Calculated properties

According to DFT-PBEsol, a neutral vacancy on the Au sublattice (VAu) in Na2AuSn [#216] (32-atom supercell, elemental reference states) has a formation energy of 1.49 eV.
Measurements on SiC (phase not stated) find a mean surface energy of 2.8 J/m² (ceramic). At the PET-OMat-S (machine-learned potential) level, the (100) surface plane of SiC (silicon carbide) [#40] (film thickness 7.2 Å) shows a surface energy of 0.40 J/m2.
At the DFT-PBE level, the (11-20) surface plane of CdZnSSe [#156] (film thickness 4.1 Å) shows an electron affinity of 3.63 eV.
At the DFT-PBE level, ScAlZnO4 [R3m] (remark: doubtful) shows a hole mass (harmonic mean over directions) of 1.944 m_e.
Experimentally, La2O3 (Ia-3) has a volume of 18.62 Å³/atom (diffraction). According to DFT-PBEsol, A-type lanthanum oxide has a volume of 16.0 Å³/atom.
According to DFT-PBEsol, CdZnS2 [#160] has a volume of 21.9 Å³/atom.
At the PBE+D3(BJ) level, the (110) surface plane of Li3As (lithium arsenide) [#225] (film thickness 6.5 Å) shows an electron affinity of 3.45 eV.
At the DFT-r2SCAN level, a 2D form of SnSSe [#12] (1L) shows an electron affinity of 5.31 eV.
Measurements on HgTe (F-43m) find an ionisation energy of 5.5 eV (photoelectric threshold). According to DFT-HSE06, the (110) surface plane of zinc blende mercury telluride (film thickness 13.8 Å) has an ionization energy of 5.22 eV.
In the lab, the (111) surface of Au (Fm-3m) shows a work function of 5.555 eV (fcc, (111) face, laser ARPES). At the DFT-PBEsol level, the (111) surface plane of face-centered cubic gold (film thickness 7.1 Å) shows a work function of 5.26 eV.
According to rVV10, a 2D form of TiSnSe4 [#31] (1L) has a work function of 5.87 eV.
According to DFT-r2SCAN, the (10-10) surface of TiS [P63/mmc] (11.3 Å film) has a surface energy of 1.14 J/m2.